First-principles data

In experiments on Ag2MoO4 (Fd-3m), the optical gap is 3.38 eV (the highest of five samples, the lowest being 3.30 eV, at an unstated temperature, by diffuse reflectance, on a powder). Calculations on spinel Ag2MoO4 with HSE yield a calculated direct band gap of 3.59 eV and a bandgap calculated with spin–orbit coupling (SOC) of 3.51 eV. With HSE, we obtain for YBiMgSiO6 (space group Pc, No. 7) a calculated direct band gap of 4.52 eV and a bandgap calculated with spin–orbit coupling (SOC) of 3.40 eV. With HSE, we obtain for Cu2SiTe2Se (space group Cmc21, No. 36) a calculated direct band gap of 1.21 eV and a bandgap calculated with spin–orbit coupling (SOC) of 0.94 eV. Calculations on LiBiSe2 (space group R-3m, No. 166) with HSE yield a calculated direct band gap of 1.54 eV. With HSEsol, we obtain for TiWO4 (space group P21/c, No. 14) a calculated direct band gap of 0.94 eV and a density of 7.90 g/cc. Calculations on AgZn2IrO4 (space group P-3m1) with HSE yield a calculated direct band gap of 1.24 eV and a bandgap calculated with spin–orbit coupling (SOC) of 1.10 eV. With HSE, we obtain for InBrCl2 (space group C2/c) a calculated direct band gap of 4.24 eV and a bandgap calculated with spin–orbit coupling (SOC) of 4.17 eV. With HSE, we obtain for CuTaF6 (space group R-3, No. 148) a calculated direct band gap of 2.85 eV.